Simulation summary

- Pt<sub>2</sub>P<sub>8</sub>IF<sub>23</sub> in Cm, no. 8: HSE06+D3 magnetic moment per atom 0.00 μB per atom
- CuSn<sub>4</sub>S<sub>8</sub> in F-43m, no. 216, (110) face: r2SCAN meta-GGA WF 6.06 eV
- PbIn2Te4 in R-3m: HSE06+D3 ΔE<sub>f</sub> -0.31 eV atom⁻¹
- Pt<sub>8</sub>Al in C2/m, no. 12, (31-2) face: r2SCAN meta-GGA WF 5.53 eV
- SrLa7Cr4Ru4O24 in P1, neutral O vacancy, O-rich: r2SCAN meta-GGA defect formation energy 4.40 eV
- PoTe2 in P-3m1: r2SCAN+D4 exfoliation energy per unit area 17.3 meV/Å^2, E<sub>exf</sub> (no vdW term) 6.6 meV/Å^2
- TeSeO<sub>4</sub> in Ima2, no. 46: r2SCAN meta-GGA theoretical density 4.76 g/cc, signed distance to the hull of all other phases (positive above) -11 meV atom⁻¹, cohesive energy of the solid 3.59 eV atom⁻¹; vs observed: TeSeO4 (Cc): density = 4.927 g/cm³ (X-ray diffraction)
- MoO<sub>3</sub>-II: HSE06 hybrid DFT calculated minimum direct energy gap 4.20 eV; vs observed: MoO3 (orthorhombic alpha-MoO3, Pnma): smallest direct gap = 3.2 eV (nanostructure, diffuse reflectance spectroscopy)
- La2MgTiO6 in P21/c: r2SCAN meta-GGA atomic volume 12.2 Å3/atom; vs observed: volume = 12.10 Å³/atom (diffraction)
- Er<sub>2</sub>RhSi<sub>3</sub> in P6<sub>3</sub>/mmc, no. 194, (10-12) face: r2SCAN meta-GGA surface energy 1.65 J/m^2
- Zr<sub>35</sub>N<sub>36</sub> in P-6m2, no. 187: r2SCAN meta-GGA bulk modulus B<sub>0</sub> 251 GPa
- Nb<sub>4</sub>C<sub>3</sub> in C2/c, no. 15: r2SCAN+rVV10 magnetic moment per atom 0.00 μB per atom